Simulation summary

Q: What does rSCAN give for O2-LCO (-1.5% biaxial strain in the (0001) plane)?
A: The calculated smallest direct gap is 1.952 eV.

Task: estimate the LDA result for skippenite (Bi<sub>2</sub>Se<sub>2</sub>Te) in R-3m (+0.8% [11-20] uniaxial strain).
Answer: energy relative to the unstrained cell 0.345 meV/atom and uniaxial stress, positive in tension 0.473 GPa

Q: What does GGA-PBEsol give for a freestanding sheet of Bi<sub>3</sub>GaTe<sub>6</sub> (in the Bi<sub>3</sub>SbTe<sub>6</sub> lattice)?
A: The ionization potential is 5.34 eV.

Task: estimate the LDA result for In2SbAl2As5 in R3m (on the lattice of In2GaAl2As5).
Answer: density of states within about 0.2 eV of the Fermi level 0.288 states/eV per atom

Q: What does rigid-ion Morse (force field) give for MgZn<sub>5</sub>O<sub>6</sub> in P-4m2?
A: The volume is 11.7 Å³ per atom.

Q: What does r²SCAN give for Rh in Fm-3m (at 15 GPa)?
A: The lattice constant a is 3.745 Å, the density is 13.01 g/cm³, the mean distance to the nearest neighbour is 2.648 Å, the shortest distance from Rh to its first shell of neighbours is 2.648 Å, the longest distance from Rh to its first shell of neighbours is 2.648 Å and the change in volume is -4.604 %.
In experiments on Rh (cF4, Fm-3m) at ambient pressure, a = 3.804 Å. In experiments on Rh (cubic, Fm-3m) at ambient pressure, the density is 12.4 g/cm³.

Task: estimate the GFN1-xTB (tight binding) result for PtS<sub>2</sub> in P-3m1 ((0001) biaxial strain, ε<sub>∥</sub> = +2%, ε<sub>⊥</sub> = 0) (remark: without LO-TO splitting).
Answer: highest zone-center phonon frequency 276 cm⁻¹
Experiment gives PtS2 (P-3m1) a highest zone-centre phonon of 343 cm⁻¹ (film, Raman).

Task: estimate the GGA-PBEsol result for MgCd2ZnTe4 in Pm.
Answer: lowest optical phonon at the zone centre (negative if imaginary) 29.35 cm⁻¹

Task: estimate the SevenNet-l3i5 (machine-learned potential) result for HfRuSi2 in Pmma.
Answer: volume 15.8 Å³ per atom

Q: What does LDA give for hexagonal FeTe in P6<sub>3</sub>/mmc (remark: doubtful)?
A: The volume is 17.7 Å³ per atom.
Experimentally, it has a volume of 17.67 Å³/atom (diffraction).

Q: What does LDA give for TiZrO<sub>4</sub> in I4<sub>1</sub>/a (remark: doubtful: it includes the strain energy of another functional's geometry)?
A: The formation energy is -3.63 eV per atom.
In experiments on TiZrO4 (orthorhombic alpha-PbO2 type, disordered, Pbcn), the formation enthalpy is -2015 kJ/mol (powder, 298 K, oxide-melt solution calorimetry with tabulated oxide enthalpies).

Q: What does AM05 give for Al2PAs in R3m (+1% biaxial strain in the (0001) plane)?
A: The calculated band gap is 1.38 eV.

Task: estimate the GGA-PBE result for TiNbC<sub>2</sub> in P4/mmm (at p = 3 GPa).
Answer: lattice constant a 3.113 Å, lattice constant c 4.394 Å, density 6.426 g/cm³, mean distance to the nearest neighbour 2.197 Å, shortest distance from Nb to its first shell of neighbours 2.197 Å and longest distance from Nb to its first shell of neighbours 2.201 Å

Q: What does r²SCAN give for LuGaSn in Imma (at p = 4.5 GPa)?
A: The density of states within about 0.2 eV of the Fermi level is 0.395 states/eV per atom.

Task: estimate the GFN1-xTB (tight binding) result for CuPt-ordered GaAlAs<sub>2</sub> (+1.5% [0001] uniaxial strain).
Answer: volume 23.0 Å³ per atom

Task: estimate the HSE03 result for a sheet of Sn2Ge2S4TeSe3 (+0.8% biaxial strain in its plane).
Answer: work function 5.71 eV

Task: estimate the PET-OMat-S (machine-learned potential) result for Nb<sub>3</sub>V<sub>2</sub>N<sub>5</sub> in C2/m (remark: not the ground state).
Answer: formation energy -0.95 eV per atom

Task: estimate the HSE06@PBE result for Ba<sub>2</sub>Hf<sub>2</sub>N<sub>3</sub>H<sub>3</sub> in P-4m2.
Answer: calculated band gap 2.45 eV

Task: estimate the PBE+U result for AgCoO<sub>2</sub> in R-3m (remark: without LO-TO splitting).
Answer: highest zone-center phonon frequency 644 cm⁻¹

Q: What does HSE06@PBE give for WMoO<sub>6</sub> in P2<sub>1</sub> (-2.25% strain along [010], no Poisson relaxation)?
A: The calculated band gap is 3.16 eV.

Q: What does rev-vdW-DF2 give for HfWCN in P3m1?
A: The volume is 10.9 Å³ per atom.

Task: estimate the GGA-PBEsol result for NbRe3 in P2/m.
Answer: mean distance from the Re site to its 8 nearest neighbours 2.708 Å

Task: estimate the LDA result for InGaP<sub>2</sub> in P3m1.
Answer: formation energy -0.28 eV per atom

Q: What does HSE06@PBE give for InF3 in R-3c (at 15 GPa)?
A: The calculated smallest direct gap is 6.593 eV.
In the lab, InF3 (R-3c) at ambient pressure shows a band gap of 8.2 eV.

Q: What does LAK give for KAgBr<sub>2</sub> in P-3m1?
A: The mean electron effective mass is 0.33 electron masses.

Task: estimate the GGA-PBE result for Ba<sub>3</sub>Ni<sub>4</sub>P<sub>4</sub> in Immm.
Answer: largest spin moment on one atom 0.000 μB

Q: What does GFN1-xTB (tight binding) give for a sheet of WMo2ReS8 (+2.4% biaxial strain in its plane)?
A: The density of states within about 0.2 eV of the Fermi level is 0.276 states/eV per atom, the energy relative to the unstrained cell is 11.35 meV/atom and the mean in-plane stress, positive in tension is 2.412 N/m.

Q: What does LAK give for TaPt<sub>2</sub>Si<sub>3</sub> in Pmc2<sub>1</sub>?
A: The density of states within about 0.4 eV of the Fermi level is 0.272 states/eV per atom.

Q: What does r²SCAN give for α-GeTe in R3m?
A: The calculated smallest direct gap is 0.858 eV.

Task: estimate the GGA-PBEsol result for Zn<sub>2</sub>SeTe in P3m1 (ε<sub>biax</sub> = +3% in the (0001) plane).
Answer: volume 26.1 Å³ per atom

Task: estimate the HSE03 result for SiGe in R-3m (-1% [11-20] uniaxial strain).
Answer: calculated smallest direct gap 1.308 eV

Q: What does GGA-PBEsol give for WMo<sub>3</sub> in P2/m?
A: The lowest optical phonon at the zone centre (negative if imaginary) is 144.1 cm⁻¹.